{"compound": "WC-type MoN", "space_group": "P-6m2", "observed": "MoN (P63mc): volume 10.01 Å³/atom (diffraction)", "method": "SevenNet-l3i5 (machine-learned potential)", "volume [Å³ per atom]": 10.3}
{"compound": "indium monophosphide", "observed": "hole mass 0.64 m_e (density-of-states)", "method": "PBE+D4", "hole mass (harmonic mean over directions) [m_e]": 0.122}
{"compound": "BST 50/50", "space_group": "#225", "system": "biaxially strained by +1.2% in the (110) plane", "method": "rigid-ion Morse (force field)", "energy relative to the unstrained cell [meV/atom]": 3.812, "mean in-plane stress, positive in tension [GPa]": 4.010}
{"compound": "IrCoCl6", "system": "freestanding sheet, isotropic in-plane strain of +2.25%", "method": "HSE03", "calculated smallest direct gap [eV]": 2.134}